Simulation summary

SiSnY (space group Cmcm) by DFT-r2SCAN → magnetic moment 0.0 Bohr magnetons per atom
Al₅BeLi₄Mg₄NaTe₂₀Zn₅(245) slab (space group P1) by DFT-r2SCAN → surface energy 0.3 J/m²
Ba₄HI₂Lu₂O₇Sc (space group I4mm) by an estimate of Ce³⁺'s light (PBEsol ΔSCF and a learned potential's force constants, scaled to measurement) → estimated E_em (Ce³⁺, 5d→4f) 2.17 eV
As₄MnNi₄O₂₆Re₂Te (space group P3) by r²SCAN+U+rVV10 → bulk modulus B 99 GPa
MnSi₅Th₃ (space group P6̄2c) by DFT-r2SCAN → E_form -0.6 eV per atom
Sr3Zr2NbN6 (space group C2/m) by r²SCAN+rVV10 → cell volume per atom 14 A^3/atom
cadmium hafnate (CdHfO₃) (space group R3̄) by G0W0 with spin-orbit coupling → calculated energy band gap 4.9 eV
Cu₂LiS₄Sb (space group I4̄) by HSE06+D3 → calculated minimum direct band gap 1.53 eV, calculated band gap with SOC 1.53 eV, crystal density 4.17 g/cm3, signed distance to the hull of all other phases (positive above) 6 meV atom⁻¹
CuGa₃O₆(201̄) slab (space group Cm) by r²SCAN+U → surface energy 1.0 J/m²
CaCs₂I₄ (space group I4/mmm) by DFT-r2SCAN → crystal density 3.73 g/cm3, signed distance to the hull of all other phases (positive above) 16 meV atom⁻¹, E_coh 3.04 eV per atom
MoN₂Ni (space group P6₃/mmc) by DFT-r2SCAN → crystal density 8.05 g/cm3, signed distance to the hull of all other phases (positive above) 5 meV atom⁻¹, E_coh 5.29 eV per atom, density of states at the Fermi level 0.07 per eV per atom
LaO₉Ta₃ (space group P2₁/m) by DFT-r2SCAN → hole self-trapping energy 1.03 eV, depth of the in-gap state of the self-trapped hole 2.42 eV
Na2HfCl6 (space group R-3) by HSE06+D3 → magnetic moment 0.0 Bohr magnetons per atom
LaAgO2 (space group R-3m) by DFT-HSE06 → minimum vertical separation between the two lowest conduction bands near the CBM (HSE06, up to 5 eV) 2.09 eV
AcGe₂Ru₂(001) slab (space group P4/nmm) by DFT-r2SCAN → surface energy 1.3 J/m²
magnesium difluoride (MgF₂) (space group P3̄m1), (0001) slab by r²SCAN+rVV10 → ionization potential (IP) 10.1 eV